Computed values

1. Al2 Ga3 Sc1 (P-3m1): MACE-MPA-0 (machine-learned potential) (remark: doubtful: it relaxed to a cell whose proportions differ from the given one's by over 8%) shear modulus (VRH average) 17.48 GPa, Hill-averaged Young's modulus 48.35 GPa, single-crystal elastic constant C11 94.72 GPa, single-crystal elastic constant C12 71.80 GPa, single-crystal elastic constant C13 42.06 GPa, single-crystal elastic constant C33 119.4 GPa
2. Cu2 Ni3 W1 (P4/mmm), in the unit cell of WNi3Zn2: r²SCAN resistivity ρ at 300 K 15.3 uOhm cm
3. ordered Cs1.5Rb0.5S (P-4m2): DFT-LDA bulk elastic modulus 21 GPa
4. Mg1 Ni1 Sc1 Zn1 (F-43m): HISS bulk elastic modulus 86 GPa
5. HfO2 (Pca21), -1% uniaxial strain along [010]: vdW-DF volume 11.6 A^3/atom; vs lab value: unstrained HfO2 (P21/c): volume = 11.53 Å³/atom (diffraction)
6. Ga1 In2 P2 Sb1 (P3m1): r²SCAN lowest zone-center optical phonon frequency (negative if imaginary) 37.57 1/cm
7. O2 Si1 (C2221), at p = 4 GPa: DD-r2SCANH calculated minimum direct energy gap 10.45 eV; vs lab value: O2 Si1 (P42/mnm) at ambient pressure: optical gap = 8.75 eV (single crystal, 290 K, optical absorption threshold)
8. Pt2 Se6 Ti1 (P-3m1), at p = 8 GPa: MS-B86bl mean density of states in a window of roughly ±0.2 eV centred on EF 0.247 states/eV per atom
9. O6 Ra2 W1 Zn1 (Fm-3m): DFT-LDA bulk elastic modulus 150 GPa
10. Al2 Hf1 Mn3 (P4/mmm): GGA-PBEsol (remark: doubtful: it relaxed to a cell whose proportions differ from the given one's by over 8%) mean density of states in a window of roughly ±0.2 eV centred on EF 0.864 states/eV per atom, spin polarisation in the vicinity of the Fermi level -71.67 %, maximum site-projected spin moment 2.001 μ_B
11. Hg2 Mg1 S8 Zn5 (P3m1): GGA-PBEsol mh* (harmonic average over directions) 0.428 mₑ, shear modulus (VRH average) 25.36 GPa, Hill-averaged Young's modulus 67.82 GPa, single-crystal elastic constant C11 101.5 GPa, single-crystal elastic constant C12 53.19 GPa
12. Cd4 Pb1 S4 Se1 (R3m): GGA-PBEsol volume 27.1 A^3/atom